First-principles data

crystal  symmetry  case  theory  remark  result  lab value
tetragonal Cd₂InVAs₄  No. 82  W atom occupying a vanadium lattice site, 1/4 substitution  r2SCAN meta-GGA  doubtful: it includes the strain energy of another functional's geometry  ΔE_sub 1.15 eV  -
monoclinic GeSe  No. 8  neutral Se vacancy (4-fold site), Ge-rich case, periodic cell with 30 atoms  GGA-PBEsol  -  ΔEf 1.44 eV  -
corundum-type Ti₂O₃  -  Hf atom occupying a Ti lattice site, 1/16 substitution  HSE06 hybrid DFT  -  density of states within about 0.4 eV of the Fermi energy 0.188 states/eV per atom  -
orthorhombic CdSn₂S₃  No. 44  neutral S vacancy (4-fold site), relative to the pure elements, supercell of 30 atoms  rVV10  -  ΔEf 2.25 eV  -
orthorhombic Ca₂SnO₄  No. 55  Ag atom occupying a Ca lattice site, 1/8 substitution  HSE06 hybrid DFT  doubtful  calculated maximum gap around the Fermi energy 2.038 eV  undoped Ca2SnO4 (Pbam): band gap = 5.05 eV
orthorhombic Sc₃As₂Se  No. 71  (100) slab, 7.6-Å-thick slab  r2SCAN meta-GGA  -  mean distance to the closest neighbouring atom 2.643 Å; separation of the film's two opposite outermost atomic planes 6.115 Å; shortest interatomic contact 2.560 Å  -
SnPS₃  -  Tl atom occupying a Sn lattice site in a sheet, 25% Tl-doped  HSE06 hybrid DFT  -  calculated maximum gap around the Fermi energy 1.635 eV; calculated ε(lowest unoccupied) − ε(highest occupied) 0.546 eV; net spin magnetization integrated over the cell 1 μ_B; maximum atom-resolved spin moment 0.240 μ_B  -
rhombohedral Ca₄LaY₃Te₈  No. 166  Se atom occupying a Te lattice site (next to 3 Ca, 1 La and 2 Y), 1/16 substitution  r2SCAN meta-GGA  -  density of states within about 0.4 eV of the Fermi energy 0.433 states/eV per atom  -
ZrTeS4  C2/m  sheet, 5 layers  DFT-LDA  -  electron affinity (EA) 5.10 eV  -
monoclinic ordered In₀.₂₅Al₀.₇₅N  No. 4  P atom occupying a N lattice site (site 1 of 4), 1/16 substitution  HSE06 hybrid DFT  -  calculated maximum gap around the Fermi energy 3.274 eV; calculated ε(lowest unoccupied) − ε(highest occupied) 3.274 eV  -
cubic Nb₂VW  No. 225  (110) slab, 9.0-Å-thick slab  r2SCAN+SOC  -  density of states within about 0.2 eV of the Fermi energy 1.127 states/eV per atom  -
cubic CuGaGe  No. 216  -  PET-MAD-S 1.6 (machine-learned potential)  -  lowest zone-center optical phonon frequency (negative if imaginary) 144.8 cm⁻¹  -
tetragonal Sr₂LaCoMnO₇  No. 107  neutral Sr vacancy (9-fold site), relative to the pure elements, supercell of 48 atoms  r2SCAN meta-GGA  doubtful: the cell isn't fully relaxed  ΔEf 7.05 eV  -
tetragonal V₃RhAu  No. 107  -  vdW-DF3-opt2  -  density of states within about 0.4 eV of the Fermi energy 0.905 states/eV per atom  -
cubic CaF₂  No. 225  Rh atom occupying a Ca lattice site, 1/8 substitution  HSE06 hybrid DFT  doubtful  calculated maximum gap around the Fermi energy 4.403 eV  undoped CaF2 (Fm-3m): band gap = 12.0 eV
hexagonal CaSb  No. 194  (101̄0) slab, 16.4-Å-thick slab  revTPSS  -  calculated Eg 0.00 eV  -